DFT results

Q: What does PBEsol+D3 give for tetragonal As<sub>4</sub>GeHg<sub>2</sub>Si (space group I-4) (+2% strain applied along the [001] axis)?
A: The calculated band gap is 0.00 eV.

Q: What does HSE06+D3 give for trigonal Hf<sub>2</sub>Se<sub>6</sub>Sn (space group P-3m1) (+0.5% biaxial strain parallel to (0001))?
A: The calculated band gap is 1.25 eV.

Q: What does HSE06+D3(BJ) give for monoclinic BrCl<sub>2</sub>OV (space group C2/m)?
A: The calculated band gap is 1.95 eV.

Measurements on AlPt (cubic chiral B20 (FeSi type), P213) find a band gap of 0 eV (metallic, no gap).
Q: What does AM05 give for B2 AlPt (space group Pm-3m)?
A: The calculated band gap is 0.00 eV.

Experiment gives LaGe (Pnma) a band gap of 0 eV (a metal, no gap).
Q: What does HISS give for LaGe (space group P21/m)?
A: The calculated band gap is 0.00 eV.

Task: estimate the HSE result for tetragonal Ga<sub>7</sub>NSb<sub>6</sub> (space group I-4m2) (at the lattice parameters of Ga<sub>7</sub>NAs<sub>6</sub>).
Answer: calculated band gap 0.00 eV

Q: What does HSE give for Si3C (space group P-4m2) (+0.8% biaxial strain in the (001) plane)?
A: The calculated band gap is 0.00 eV.

When Co2Si (Pnma) is measured, the band gap is 0 eV (metallic, no gap).
Q: What does SCAN give for cubic Co<sub>2</sub>Si (space group Fm-3m)?
A: The calculated band gap is 0.00 eV.

Task: estimate the HISS result for CaCdAl8O14 (space group C2) (+1.5% uniaxial strain along [010], other dimensions held).
Answer: calculated band gap 6.03 eV

Q: What does DD-RSH-CAM give for RhGaS (space group Pmn21)?
A: The calculated band gap is 0.50 eV.

Task: estimate the HSE result for trigonal Ga<sub>3</sub>Ir<sub>2</sub> (space group P-3m1).
Answer: calculated band gap 0.00 eV

Q: What does HSE give for tetragonal AgCdCuSiTe<sub>4</sub> (space group I-4) (+2% biaxial strain parallel to (110))?
A: The calculated band gap is 1.00 eV.